monoclinic Cu2 Ge1 Pd8 (C2/m, monoclinic) by r²SCAN => Bader partial charge averaged over Pd sites -0.14 e, Bader partial charge averaged over Cu sites 0.27 e, Bader partial charge averaged over Ge sites 0.55 e
orthorhombic Cl3 Cu1 K1 Tl1 (Cmcm, orthorhombic) by r2SCAN+rVV10 => calculated Eg^dir (with SOC) 1.88 eV
Na3MnRh3O8 (R-3m) by r2SCAN+U => V/N 11.2 A^3/atom
monoclinic As2 P1 Sc6 Se3 (C2/m, monoclinic) by r²SCAN (remark: metallic, and in good metals electrons carry most of the heat) => K/μ 1.48, speed of longitudinal sound waves 6.02 km s⁻¹, shear wave velocity 3.59 km s⁻¹, average sound velocity 3.97 km s⁻¹, θD 434 K, κ_min 0.99 W m⁻¹ K⁻¹
KTlMo2O8 (P-3m1) by r²SCAN => V/N 18.4 A^3/atom
orthorhombic Cr2 Mn1 Mo1 O8 (Cmmm, orthorhombic) by r2SCAN+U => wavelength of the reflectance dip 420 nm, reflectivity at the dip 20 %
triclinic C10H8N2O (P-1, triclinic) by r2SCAN+rVV10 => elastic constant C45 1.4 GPa, elastic constant C46 -0.5 GPa, elastic constant C56 -0.4 GPa
monoclinic C4H12N2O10P2V2 (P21/c, monoclinic) by r2SCAN+U+rVV10 => V/N 8.9 A^3/atom; vs observed: volume 9.08 Å³/atom (293 K, diffraction)
orthorhombic Cl2 La2 O1 Se1 (Pmc21, orthorhombic) by r2SCAN+SOC => spin splitting of the valence band 0.00 meV, CB spin splitting 0.00 meV
orthorhombic Bi1 Mn1 Se5 Sr2 (Cmc21, orthorhombic) by HSE06 => calculated bandgap Eg for a single spin orientation 2.41 eV
monoclinic Cl4 In1 Na1 Tl2 (P2/m, monoclinic) by r2SCAN+rVV10 => In quadrupolar coupling constant CQ (absolute value) 30.9 MHz, highest NQR transition frequency for In 4.98 MHz
monoclinic C7H8CdN4O5S (P21, monoclinic) by r2SCAN+rVV10 => electron density-of-states effective mass 4.1 m_0, conduction band effective density of states Nc at 300 K 2.1e+20 per cm³, gap to the next-higher conduction band 0.00 eV, hole effective mass mp* 13 m_0, hole density-of-states effective mass 12 m_0, effective density of states in the valence band at 300 K 1.1e+21 per cm³